PBEsol run on AlLiRb2F6 (#225) finished: net spin moment = 0.00 Bohr magnetons per atom
PBEsol run on AlNaO2 (#92) finished: V/N = 12.6 Å^3/atom
HSEsol run on ZrTl2O3 (#63) finished: net spin moment = 0.00 Bohr magnetons per atom
HSE06 run on IrCdNa2O4 (#10) finished: computed band gap = 1.17 eV
PBE run on PtCoFe (#44) finished: calculated density = 13.18 g/cc, signed distance to the hull of all other phases (positive above) = 60 meV/atom, cohesive energy of the solid = 5.25 eV/atom, DOS at EF = 0.94 per eV per atom
r2SCAN+rVV10 run on V2OCl2 (#139) finished: net spin moment = 0.00 Bohr magnetons per atom
r2SCAN run on NdMnRh3B (P6/mmm) (remark: 4f moments left out) finished: largest local moment = 3.88 Bohr magnetons, Js = 0.00 T, magnitude of the spin polarisation P at the Fermi energy = 0.0 %, E(lowest non-FM order) − E(FM) = -74 meV per magnetic atom
PBE run on SnSc5S4 (#166), spin polarization neglected finished: calculated density = 4.06 g/cc, cohesive energy of the solid = 5.18 eV/atom, DOS at EF = 0.54 per eV per atom
GW (G0W0@r2SCAN) run on Be(OH)2 (C2), start: r²SCAN finished: computed band gap = 9.06 eV
r2SCAN run on K3Fe4Ni2As6 (C2/m) finished: net spin moment = 0.00 Bohr magnetons per atom
PBE run on Dy4Ba3O9 (#155) finished: V/N = 17.4 Å^3/atom [measured: Dy4Ba3O9 (R3): volume 17.13 Å³/atom (diffraction)]
r2SCAN+D4 run on AuIF8 (P-1) finished: formation enthalpy = -1.44 eV/atom
r2SCAN+rVV10 run on CsAg2PS4 (C2) finished: V/N = 24.8 Å^3/atom
r2SCAN run on PbZn2Pd3Mg2 (#194), spin polarization neglected finished: computed band gap = 0.00 eV
r2SCAN+rVV10 run on Pb2MgB2O6 (#166) finished: V/N = 11.5 Å^3/atom
HSE06 run on Al2SrS4 (#82) finished: computed lowest direct bandgap = 5.04 eV, calculated density = 2.61 g/cc, signed distance to the hull of all other phases (positive above) = 59 meV/atom
r2SCAN+rVV10 run on LuCs2IO6 (#225) finished: net spin moment = 0.00 Bohr magnetons per atom
r2SCAN+U run on Fe2Sr3O5 (#71) finished: calculated density = 5.18 g/cc, signed distance to the hull of all other phases (positive above) = 15 meV/atom
r2SCAN+rVV10 run on inverse perovskite SrLiF3 finished: formation enthalpy = -3.82 eV/atom
r2SCAN run on tetragonal BaC2 (I4/mmm) finished: calculated density = 3.86 g/cc, cohesive energy of the solid = 5.84 eV/atom [measured: density 3.9 g/cm³ (X-ray density)]
r2SCAN run on CoBe2Zn2 (I4/mmm) finished: formation enthalpy = -0.09 eV/atom
r2SCAN run on Fe3GeN (#140), spin polarization neglected finished: V/N = 10.0 Å^3/atom
r2SCAN run on Mn4CsAsN2 (#123) finished: largest local moment = 3.29 Bohr magnetons, Js = 0.00 T, magnitude of the spin polarisation P at the Fermi energy = 0.0 %
r2SCAN run on Rh2SrAs2 (#139) finished: shear elastic modulus = 32 GPa, Young's modulus of elasticity = 84 GPa
r2SCAN run on CdPtC4N4 (#71) finished: net spin moment = 0.00 Bohr magnetons per atom
r2SCAN+U run on UFeO4 (#33) finished: calculated density = 7.77 g/cc, signed distance to the hull of all other phases (positive above) = 116 meV/atom
rev-vdW-DF2 run on P2H3I3 (Cm) finished: V/N = 24.7 Å^3/atom
r2SCAN run on BaMg2MnS4 (I-42m) finished: largest local moment = 4.18 Bohr magnetons, Js = 0.00 T, E(lowest non-FM order) − E(FM) = -5 meV per magnetic atom
r2SCAN+rVV10 run on CuLuOTe (#129) finished: V/N = 17.7 Å^3/atom
r2SCAN+U run on LaCrTeO6 (P312) finished: largest local moment = 2.43 Bohr magnetons, Js = 0.00 T, E(lowest non-FM order) − E(FM) = -5 meV per magnetic atom
HSEsol run on Hf2BiRbO6 (#146) finished: net spin moment = 0.00 Bohr magnetons per atom
r2SCAN+rVV10 run on Au2RbBr5Cl2 (#15) finished: V/N = 30.5 Å^3/atom